Simulation summary

At the r²SCAN+rVV10 level, CsAgCd3Te4 (C222, No. 21) shows a V/N of 35 Å^3/atom.
At the r²SCAN+rVV10 level, LiBeN (P63mc) shows a bulk modulus B0 of 119 GPa.
According to HSEsol, CuB2PS6 (C2, No. 5) has a computed minimum direct band gap of 2.24 eV, a density of 3.17 g/cm3 and an energy relative to competing phases of 69 meV atom⁻¹.
At the r²SCAN+U level, La2CrO2I4 (C2/m, No. 12) shows a density of 5.36 g/cm3 and an energy relative to competing phases of 66 meV atom⁻¹.
At the r2SCAN level, Tl2AlF5 (Cmcm, No. 63) shows a total magnetic moment per atom of 0.0 μB/atom.
According to r2SCAN, EuPdBi (P63mc) has a maximum atomic magnetic moment μ_max of 6.74 μ_B, a saturation magnetization of 0.00 T, an abs(P(EF)) of 0.0 % and an energetic preference for ferromagnetism over the lowest-lying alternative ordering of -20 meV per magnetic atom.
At the r2SCAN level, Ce2Cr4Al3C3 (C2/m, No. 12) shows a total magnetic moment per atom of 0.0 μB/atom.
According to r2SCAN, Ca3La2N3 (I4/mmm, No. 139) has a density of 4.06 g/cm3, an energy relative to competing phases of 33 meV atom⁻¹ and a cohesive energy (E_coh) of 4.62 eV atom⁻¹.
According to HSE06, CuNbN2 (R-3m) has a computed energy band gap of 1.2 eV. Experiment gives it an optical gap of 1.3 eV (optical absorption onset).
According to r2SCAN, Li5TmMg2Ir2 (R-3m) has a V/N of 18 Å^3/atom.
At the r²SCAN+U level, Cs4Ni3F10 (Cmce) shows a total magnetic moment per atom of 0.0 μB/atom.
According to RPBE, NdSmO3 (Cmc21) (compare: mixture) (remark: 4f levels left out) has a GGA-RPBE atomic volume of 16.16 Å^3/atom and an E_form (GGA-RPBE) of -3.153 eV atom⁻¹.